First-principles data

According to DFT-PBEsol, cubic ErCuSn (F4̄3m) has a net spin moment of 0.91 μB per atom.
At the DFT (r2SCAN) level, cubic spinel CuCr₂O₄ shows a net spin moment of 0.71 μB per atom. Measurements on CuCr2O4 (phase not stated) find a saturation moment per atom of 0.1 μB (4.2 K, at 7400 Oe, saturation magnetisation).
At the DFT (r2SCAN) level, PbVBO4 (Cmce) shows a net spin moment of 0.29 μB per atom.
According to RPBE, cubic Co (Fm3̄m) has a net spin moment of 1.68 μB per atom. Experiment gives Co (Fm-3m) a net moment of 1.75 μB/atom (extrapolated to 0 K, by extrapolation from cubic alloys).